First-principles data

[r2SCAN+rVV10] TaNiB (Cmcm): cell volume per atom = 10.9 Å^3/atom
[r2SCAN+rVV10] tetragonal BiPbO₂Br (P4/nmm): cell volume per atom = 20.6 Å^3/atom
[r2SCAN+U] triclinic VSb₂O₇H (P1̄): cell volume per atom = 11.1 Å^3/atom
[r2SCAN] Mn3ClF (P3m1): cell volume per atom = 17.2 Å^3/atom
[r2SCAN] tetragonal Cr₂La₂O₃S₂ (I4/mmm): cell volume per atom = 16.4 Å^3/atom
[PBE] Nd2AlO3N (I4mm): cell volume per atom = 12.6 Å^3/atom; vs measured: volume 12.28 Å³/atom (diffraction)
[r2SCAN+U] SrCo2O3 (Cmcm): cell volume per atom = 12.6 Å^3/atom
[PBE] hexagonal Cu₃Ba₂KAs₃ (P6̄2m): cell volume per atom = 25.3 Å^3/atom
[r2SCAN] AuPb3 (Pm-3m): cell volume per atom = 27.2 Å^3/atom; vs measured: AuPb3 (I-42m): volume 26.27 Å³/atom (diffraction)
[r2SCAN] orthorhombic Al₂Pt₂U (Cmme): cell volume per atom = 18.6 Å^3/atom
[PBE0] SmZrF7 (P21): cell volume per atom = 16.4 Å^3/atom; vs measured: volume 15.87 Å³/atom (diffraction)
[PBE] orthorhombic Sc₂BaO₄ (Cmcm): cell volume per atom = 13.7 Å^3/atom; vs measured: Sc2BaO4 (C2/c): volume 14.05 Å³/atom (diffraction)
[r2SCAN] trigonal MnCa₃Li₅N₆ (P31m): cell volume per atom = 11.7 Å^3/atom
[HSE06] HgPd2F6 (R3): cell volume per atom = 16.0 Å^3/atom
[r2SCAN+rVV10] monoclinic Hf₃TeSe₆ (P2₁/m): cell volume per atom = 25.4 Å^3/atom
[r2SCAN] NaMnTe2 (I212121): cell volume per atom = 31.8 Å^3/atom
[r2SCAN] orthorhombic AlMgLaTe₄ (I222): cell volume per atom = 32.4 Å^3/atom
[r2SCAN+rVV10] LaCuSiSe4 (I-4): cell volume per atom = 24.4 Å^3/atom
[r2SCAN] hexagonal Zr₃Hf₂CSb₃ (P6₃/mcm): cell volume per atom = 19.6 Å^3/atom
[r2SCAN+U] orthorhombic CrNaCl₃ (C222₁): cell volume per atom = 24.3 Å^3/atom
[PBE] cubic GaRhV₆ (Pm3̄), NM calculation: cell volume per atom = 13.6 Å^3/atom
[PBE] monoclinic KI₃ (C2/m): cell volume per atom = 68.1 Å^3/atom
[r2SCAN+U] K2NaMnF6 (P4/mnc): cell volume per atom = 14.2 Å^3/atom
[r2SCAN] layered RhLiO₂: cell volume per atom = 9.4 Å^3/atom
[r2SCAN+rVV10] trigonal ZnCdBaP₂ (P3m1): cell volume per atom = 23.7 Å^3/atom
[r2SCAN] hexagonal HfAgNaF₆ (P6̄): cell volume per atom = 11.9 Å^3/atom
[r2SCAN+rVV10] monoclinic PdICl (Pc): cell volume per atom = 26.9 Å^3/atom
[r2SCAN+D4] orthorhombic PtS₂ (Pbca): cell volume per atom = 20.2 Å^3/atom; vs measured: PtS2 (P-3m1): volume 18.26 Å³/atom (diffraction)
[PBE] rhombohedral Rh₂Mo₃Nb₃ (R32): cell volume per atom = 16.3 Å^3/atom
[PBE] cubic ReMnBa₂O₆ (Fm3̄m): cell volume per atom = 13.8 Å^3/atom
[r2SCAN] monoclinic RuCuLu₂O₆ (P2₁/c): cell volume per atom = 11.2 Å^3/atom
[r2SCAN] tetragonal FeCdS₂ (P4̄m2): cell volume per atom = 22.3 Å^3/atom